DFT results

crystal, space group, case, theory, remark, result, measured
Sn3Si5, R3m, +0.8% equibiaxial strain in (0001), DFT-LDA, -, N(E) within ~0.2 eV of EF 0.039 states/eV per atom; E_strained − E_unstrained 1.479 meV atom⁻¹; half-trace of the in-plane stress tensor (compression negative) 1.215 GPa, -
GaSb, R-3m, -, GGA-PBEsol, -, enthalpy of formation 0.16 eV per atom, GaSb (F-43m): formation enthalpy -41.9 kJ/mol
SnGeO4, Cmmm, +0.5% uniaxial strain along [100], AM05, without LO-TO splitting, highest phonon wavenumber at q = 0 (without LO–TO splitting) 753 1/cm, -
HfSnO4, Pmma, -, GGA-PBEsol, -, calculated minimum direct energy gap 3.032 eV, -
Cu2PBr, P-6m2, under 4 GPa, optB88-vdW, -, mean atomic volume 19.6 Å³/atom, -
monoclinic zirconia, -, -, HSE06@PBE, -, calculated minimum direct energy gap 5.591 eV, "smallest direct gap 5.3 eV (monoclinic, electron energy loss spectroscopy)"
GaB5P3As3, P3m1, uniaxially strained by +0.5% along [0001], WC, -, N(E) within ~0.4 eV of EF 0.167 states/eV per atom, -
NiIn3, P63/mmc, -, SevenNet-0 (machine-learned potential), doubtful: it relaxed to a cell whose proportions differ from the given one's by over 8%, enthalpy of formation 0.04 eV per atom, -